{"formula": "diamond cubic silicon(001) slab", "case": "H-terminated 10.9 Å slab", "xc": "HSE", "valence band maximum below the vacuum level [eV]": 5.42}
{"formula": "ordered Sc₀.₇₅In₀.₂₅N", "sg": "Pmmm, orthorhombic", "case": "neutral N vacancy (site 1 of 3), 32 atoms per supercell, pure elements as reference", "xc": "r²SCAN", "formation energy [eV]": 4.50}
{"formula": "GeSiN2O", "sg": "Cm", "xc": "SevenNet-0 (machine-learned potential)", "ΔH_f [eV per atom]": -1.14}
{"formula": "Li₂Se (lithium selenide)", "sg": "Immm, orthorhombic", "case": "neutral F at an interstitial site, (110)-oriented, in-plane biaxial strain of +0.5%, supercell size 24 atoms", "xc": "LDA", "M_tot per cell [μ_B]": 0.900, "maximum spin magnetic moment on a single atom [μ_B]": 0.241}
{"formula": "ordered Mg₀.₅Cd₀.₅Cl₂", "sg": "P2/c, monoclinic", "xc": "LDA", "remark": "doubtful: it includes the strain energy of another functional's geometry", "ΔH_f [eV per atom]": -1.65}
{"formula": "In₃PAsSb(010) slab", "sg": "Cm, monoclinic", "case": "film thickness 4.4 Å", "xc": "GGA-PBE", "electron affinity χ [eV]": 3.63}
{"formula": "ordered InAs₀.₇₅P₀.₂₅", "sg": "P4̄3m, cubic", "xc": "PET-MAD-S 1.6 (machine-learned potential)", "highest phonon frequency at q = 0 for the cell used in the calculation [cm⁻¹]": 290.8, "ΔE_mix vs. F4̄3m InP and F4̄3m InAs [meV/atom]": 2.143}
{"formula": "Bi₂Te₃ (bismuth telluride)", "sg": "R3̄m, rhombohedral", "case": "sheet, N = 3 layers", "xc": "r²SCAN", "electron affinity χ [eV]": 4.36, "experimental value": "Bi2Te3 (R-3m): electron affinity = 5.2 eV"}
{"formula": "ordered Mg₀.₅Zn₀.₅HfO₃", "sg": "R3, rhombohedral", "xc": "GGA-PBEsol", "ΔH_f [eV per atom]": -2.92}
{"formula": "Zr2RuPtNi2Si4", "sg": "C222", "xc": "WC", "remark": "doubtful: it includes the strain energy of another functional's geometry", "ΔH_f [eV per atom]": -0.85}
{"formula": "In₂AlAs₂Sb(100) slab", "sg": "Imm2, orthorhombic", "case": "film thickness 6.5 Å", "xc": "RPBE", "valence band maximum below the vacuum level [eV]": 4.78}
{"formula": "double perovskite Ba₂MnMoO₆", "sg": "Fm3̄m, cubic", "xc": "LAK", "electronic density of states near the Fermi level (within about 0.4 eV) [states/eV per atom]": 0.079, "maximum spin magnetic moment on a single atom [μ_B]": 4.463, "experimental value": "ordered moment = 3.87 μB (for Mn, in a non-collinear model, at 1.5 K, by neutron diffraction, on a powder)"}
{"formula": "Na₂BrF(110) slab", "sg": "P4/mmm, tetragonal", "case": "film thickness 11.2 Å", "xc": "GGA-PBE", "valence band maximum below the vacuum level [eV]": 6.51}
{"formula": "Sb₄SSe₃I₄", "sg": "Pm, monoclinic", "case": "Se-site P (site 2 of 3), on 1 of 6 sublattice sites", "xc": "r²SCAN+D3(BJ)", "remark": "doubtful: it includes the strain energy of another functional's geometry", "ΔE_sub [eV]": 1.86}
{"formula": "wurtzite magnesium telluride(112̄0) slab", "case": "film thickness 16.0 Å", "xc": "GGA-PBEsol", "mean distance to the closest neighbouring atom [Å]": 2.758, "slab thickness between the outermost nuclei [Å]": 14.06, "shortest interatomic contact [Å]": 2.713}
{"formula": "VNbN₂(110) slab", "sg": "Cmc2₁, orthorhombic", "case": "film thickness 3.9 Å", "xc": "LDA", "electronic density of states near the Fermi level (within about 0.2 eV) [states/eV per atom]": 0.902}
{"formula": "ordered Al₀.₅In₀.₅P₀.₂₅As₀.₅Sb₀.₂₅", "sg": "Pmm2, orthorhombic", "xc": "HSE03", "remark": "doubtful: it includes the strain energy of another functional's geometry", "ΔE_mix vs. Pmm2 In₄PAs₂Sb and Pmm2 Al₄PAs₂Sb [meV/atom]": 15.70}
{"formula": "ordered Ga₀.₇₅Al₀.₂₅N", "sg": "P3m1, trigonal", "case": "N-site C (site 3 of 4), on 1 of 16 sublattice sites", "xc": "GGA-PBE", "remark": "doubtful", "M_tot per cell [μ_B]": 0.437, "maximum spin magnetic moment on a single atom [μ_B]": 0.164}
{"formula": "TiVO₄(010) slab", "sg": "Cmmm, orthorhombic", "case": "film thickness 13.1 Å", "xc": "PET-OMat-S (machine-learned potential)", "surface energy [J/m2]": 0.42}
{"formula": "WMoSe4", "sg": "Pmma", "case": "sheet, 2 layers", "xc": "HSE06@PBE", "valence band maximum below the vacuum level [eV]": 5.18}
{"formula": "In6TeSe2S3", "sg": "Cm", "xc": "PBE+D3(BJ)", "mean atomic volume [Å3/atom]": 28.8}
{"formula": "ScGeBiTe₄", "sg": "R3m, rhombohedral", "case": "sheet, 1 ML", "xc": "r²SCAN+rVV10", "cleavage energy E_cl [J/m2]": 0.38}
{"formula": "SiC₃", "sg": "Fmm2, orthorhombic", "xc": "LDA", "average distance between C and its 4 nearest neighbours [Å]": 1.684}
{"formula": "Cu₃Sn(0001) slab", "sg": "P6₃/mmc, hexagonal", "case": "film thickness 6.5 Å", "xc": "WC", "computed VBM–CBM gap [eV]": 0.00, "experimental value": "bulk Cu3Sn (phase not stated): band gap = 0 eV (a metal, no gap)"}